First-principles data

formula, symmetry, system, functional, magnetization M [μB/atom], lab value
LaV₂PbO₆, Cmmm, -, PBE+U, 0.00, -
Fe5Co4Pt, P4/mmm, -, DFT (r2SCAN), 2.30, -
Fe3Co3Ga2C, P4mm, +0.5% biaxial strain in the (001) plane, DFT (PBEsol), 0.81, -
Mn₂AuGe, P4/mmm, -, DFT (PBE), 0.00, -
ordered WVSe₀.₅Te₃.₅, P3m1, same cell size and shape as W₂Mo₂SeTe₇, DFT (r2SCAN), 0.17, -
Fe₆Ga₂C, P4/mmm, biaxially strained by -3.6% in the (100) plane, WC, 1.10, -
CaNi₅, P6/mmm, same cell size and shape as CaZn₅, DFT (LDA), 0.41, -
Fe₂SbCl, -, nanosheet, DFT (PBE), 1.26, -
Sr₂MnS₄, I4/mmm, "+3.6% biaxial strain parallel to (001), zero out-of-plane strain", WC, 0.48, -
CoAl, R-3m, -, LDA (VWN), 0.18, -
ordered CrP₀.₅As₀.₅, Pmn2₁, -, TPSS, 0.42, -
Fe₂Co₂PtNi₃, Pmm2, -, DFT (PBE), 1.42, -
PdNi₂, C2/c, biaxially strained by +0.8% in the (010) plane, PW91, 0.55, -
Mn₃AlB₆O₁₅, R3, -, DFT (r2SCAN), 0.48, -
CoCu, R3̄m, under 12 GPa, DFT (PBE), 0.76, -
Li₂CoGeO₄, P2/m, -1% strain applied along the [010] axis, DFT (PBEsol), 0.38, -
EuScMn₄P₄, P2/m, "+2.4% uniaxial deformation along [010], cell otherwise fixed", DFT (PBEsol), 1.43, -
MnFe₆Pt, P4/mmm, +0.5% strain applied along the [110] axis, DFT (PBEsol), 2.16, -
NaGdGa₆, P4/mmm, -, PW91, 0.88, -
NaCrO₂ (sodium chromite), C2/m, -, HSEsol, 0.00, -
VSe2, P-3m1, +6.75% shear strain between [11-20] and [1-100], DFT (r2SCAN), 0.00, -
CaMnSnO4, Imma, "+3% uniaxial strain along [100], other dimensions held", DFT (LDA), 0.69, -
cubic PbVO₃, -, ferromagnetic (001) planes stacked antiferromagnetically, DFT (r2SCAN), 0.00, -
Fe₃Sn, Fm3̄m, -, DFT (r2SCAN), 1.90, "Fe3Sn (P63/mmc): saturation moment per atom = 1.7 μB (single crystal, 2 K, SQUID magnetometry)"